DFT results

Formula & Symmetry & System & Method & Result & experiment \\
\hline
Ga5P2As3 & Cm, no. 8 & [100] axis strained uniaxially by +3% & GGA-PBE & computed band gap 0.79 eV & unstrained GaAs0.6P0.4 (alloy, F-43m): band gap 1.91 eV (300 K) \\
MgSnO3 & R3m & -2% biaxial strain in the (0001) plane & HSE06 & computed smallest direct gap 1.538 eV & - \\